First-principles data

Within PBE, the (11-20) surface of MgZnO2 (P3m1) (8.2 Å film) is found to have a calculated band gap of 2.08 eV. Experimentally, MgZnO2 (alloy, P63mc) has a band gap of 4.5 eV (film).